* AlBAs2 in I212121, -2% uniaxial strain parallel to [001]: LAK me* 0.39 m0
* γ-LiBO2: PBE+D3(BJ) average volume per atom 7 Å³/atom; vs measured: LiBO2 (P21/c): volume 9.26 Å³/atom (diffraction)
* SnCoCu2Se4 in C2, (001) plane strained biaxially by +2%: GGA-PBE net magnetic moment μ 0.0 Bohr magnetons per atom
* AlGaInP3 in C222: PBE0 calculated bandgap 2.9 eV
* Na2WTlF6 in Fm-3m: PET-MAD-S 1.6 (machine-learned potential) average volume per atom 20 Å³/atom
* tetradymite-type Sb2SeTe2, biaxially strained by +2.25% in the (0001) plane, cell otherwise fixed: LDA (VWN) calculated bandgap 0.0 eV; vs measured: unstrained Sb2SeTe2 (R-3m): band gap 0.34 eV (296 K, optical transmission)
* ZrPbO3 in P4mm, at the lattice parameters of PbTiO3: HSE03 calculated bandgap 2.9 eV
* SnN in Fm-3m: WC average DOS within approximately ±0.2 eV of the Fermi level 0.456 states/eV per atom, Fermi-surface average of vF 8.110 10⁵ m/s
* SnGe3Se3Te in Pm, +5.4% shear strain between [100] and [010]: HSE06@PBE calculated minimum vertical band gap 0.826 eV
* Pb3S2Se in Immm: optB88-vdW (remark: without LO-TO splitting) maximum zone-center phonon frequency (no LO-TO splitting) 192 1/cm
* Ga4Na in I4/mmm, (001) plane strained biaxially by -1.2%: PBE+D3(BJ) average DOS within approximately ±0.2 eV of the Fermi level 0.200 states/eV per atom, strain energy per atom 1.968 meV per atom, average in-plane stress (tensile positive) -1.296 GPa
* chalcopyrite GaAgS2: PBE0@PBE calculated bandgap 2.7 eV; vs measured: band gap 2.75 eV (298 K)
* fcc Sn: LDA average volume per atom 27 Å³/atom; vs measured: Sn (I41/amd): volume 27.05 Å³/atom (diffraction)
* Co2OS in R-3m, ferromagnetic configuration: GGA-PBEsol average DOS within approximately ±0.4 eV of the Fermi level 1.131 states/eV per atom, spin polarization near the Fermi level -51.88 %, maximum site-projected spin moment 1.160 μ_B
* Sn5Ge3Si4 in P3m1, -1.5% uniaxial strain parallel to [1-100]: GGA-PBEsol average volume per atom 26 Å³/atom
* Ca2NI in R-3m, -3% uniaxial strain along [11-20]: PBEsol+D3(BJ) strain energy per atom 7.422 meV per atom, tension-positive uniaxial stress -3.778 GPa
* SnSi2 in Cm: GGA-PBEsol minimum distance from Si to its nearest neighbors 2.330 Å, longest Si bond length in the first coordination shell 2.594 Å
* ordered In0.25Ga0.25Al0.5N in P-42m, +1.6% [001] uniaxial strain, lateral dimensions fixed: LDA orientationally averaged effective hole mass (harmonic average) 0.470 m0
* TaZrC2 in R-3m, +1.5% [1-100]/[0001] shear strain: LDA mean nearest-neighbour distance 2.229 Å, minimum distance from Ta to its nearest neighbors 2.209 Å, longest Ta bond length in the first coordination shell 2.231 Å
* ZrSiO4 in Cmmm: GW (G₀W₀@PBE) calculated bandgap 3.1 eV; vs measured: ZrSiO4 (I41/amd): band gap 7.1 eV (estimate from synchrotron-excited luminescence spectra)
* Pb2GeS3 in P-3m1: SevenNet-l3i5 (machine-learned potential) bulk modulus K 58 GPa
* SnPbSSe in Pmm2, -3% uniaxial strain parallel to [001]: PET-OMat-S (machine-learned potential) average volume per atom 28 Å³/atom
* VTi3Si2Ge2 in Pmmm: PET-OMAD-S (machine-learned potential) wavenumber of the lowest-lying optical phonon at the Brillouin zone centre (negative if imaginary) -62.06 1/cm
* ordered Ta0.5Nb0.5C in P4/mmm, (110) plane strained biaxially by -1%: PET-OMat-S (machine-learned potential) strain energy per atom 5.147 meV per atom, average in-plane stress (tensile positive) -7.431 GPa
* GaGeSiO6 in P2: LDA average volume per atom 16 Å³/atom
* rock-salt ZrN in Fm-3m, +3% biaxial strain in the (001) plane, other dimensions held: GGA-PBEsol mean nearest-neighbour distance 2.277 Å, minimum distance from Zr to its nearest neighbors 2.277 Å, longest Zr bond length in the first coordination shell 2.346 Å
* MgCaGe in F-43m, (111) plane strained biaxially by -1%: GW (G₀W₀@PBE) calculated minimum vertical band gap 1.634 eV
* NbMo in Cmmm, +1.5% biaxial strain in the (100) plane: r²SCAN average volume per atom 17 Å³/atom
* HgPNI2 in Amm2, under an applied pressure of 3 GPa: rev-vdW-DF2 lattice constant a 3.830 Å, cell parameter along the b axis 9.953 Å, unit cell dimension c 6.959 Å, theoretical density 6.252 g/cc, mean nearest-neighbour distance 2.229 Å, minimum distance from I to its nearest neighbors 3.010 Å
* AuNi7 in P4/mmm: EAM (force field) Hill-averaged shear modulus GH 67.48 GPa, VRH-averaged elastic modulus E 178.4 GPa, C11 274.0 GPa, C12 84.63 GPa, C13 141.5 GPa, C33 217.1 GPa
* SnCuNi2 in Ama2, (001) plane strained biaxially by +1%: GGA-PBEsol lattice constant a 4.279 Å, cell parameter along the b axis 9.315 Å, unit cell dimension c 5.201 Å, theoretical density 9.602 g/cc, mean nearest-neighbour distance 2.522 Å, minimum distance from Cu to its nearest neighbors 2.492 Å
* Ta2Se8I in I422: GGA-PBE average volume per atom 28 Å³/atom